Calculated properties

Calculations on SnZnO2 (Cm, monoclinic) (at 12 GPa) with GGA-PBEsol yield a density ρ of 6.985 g/cc, an average nearest-neighbour interatomic distance of 1.959 Å and a minimum nearest-neighbour distance for Sn of 2.134 Å. Calculations on wurtzite SiGe (P63mc, hexagonal) (+1% biaxial strain in the (0001) plane) with GGA-PBEsol yield a min. optical phonon freq. at Γ (imag. as negative) of 65.22 cm^-1. Calculations on hexagonal diamond silicon (-1.5% biaxial strain in the (0001) plane) with r²SCAN yield a strain energy Es of 7.086 meV atom⁻¹ and an average in-plane stress (tensile positive) of -3.813 GPa. Calculations on chalcopyrite silver indium telluride with r2SCAN+D3(BJ) yield a G_VRH of 13.91 GPa, a Hill-averaged Young's modulus of 37.76 GPa, a C11 of 55.26 GPa, a C12 of 38.21 GPa and a C13 of 38.75 GPa. Calculations on CdZnS2 (P-4m2, tetragonal) with MACE-MPA-0+D3(BJ) (machine-learned potential) yield an energy per atom referenced to the R3m structure of -16.07 meV atom⁻¹. Calculations on HfZr3C4 (C2/m, monoclinic) with SevenNet-l3i5 (machine-learned potential) yield an atomic volume of 13.0 A^3/atom. Calculations on Fe5Co3B4 (Cm, monoclinic) (-0.8% biaxial strain in the (010) plane) with LDA (remark: doubtful) yield a net spin moment of 0.78 μ_B/atom. Calculations on NaYC2O6 (C2, monoclinic) (+0.8% uniaxial strain along [100]) with GGA-PBE (remark: doubtful) yield a conduction-band effective mass of 2.10 m_e. Calculations on Mn2HgSn (Pmmm, orthorhombic) with r²SCAN (remark: not the ground state) yield an electronic DOS in a window of about ±0.2 eV centered on the Fermi energy of 0.613 states/eV per atom, a mean Fermi velocity ⟨vF⟩ of 4.014 10⁵ m/s, a spin polarization near EF of -47.54 % and a largest local spin magnetic moment μ_spin of 3.910 Bohr magnetons. Calculations on EuZnS2 (R-3m, rhombohedral) with MACE-MPA-0 (machine-learned potential) yield a C44 of 24.25 GPa, a ν (Hill average) of 0.391, a longitudinal sound velocity vl (polycrystalline) of 3.903 km s⁻¹, an aggregate shear-wave velocity VS of 1.649 km s⁻¹ and an elastic Debye temperature θD of 201.4 K. When GaN (P63mc) is measured, the shear modulus is 123 GPa (isotropic average of measured elastic constants). When GaN (hexagonal, P63mc) is measured, the Young's modulus is 305 GPa (Voigt average of measured single-crystal stiffnesses). Calculations on rock-salt GaN (Fm-3m) with WC yield a G_VRH of 163.3 GPa, a Hill-averaged Young's modulus of 399.1 GPa, a C11 of 372.7 GPa, a C12 of 172.5 GPa and a C44 of 226.6 GPa. Calculations on BaSrHf2O6 (Imm2, orthorhombic) with r²SCAN yield a lattice constant a of 5.855 Å, a unit-cell parameter b of 8.244 Å, a c of 5.864 Å, a density ρ of 7.955 g/cc, an average nearest-neighbour interatomic distance of 2.194 Å and a shortest Ba nearest-neighbour distance of 2.689 Å.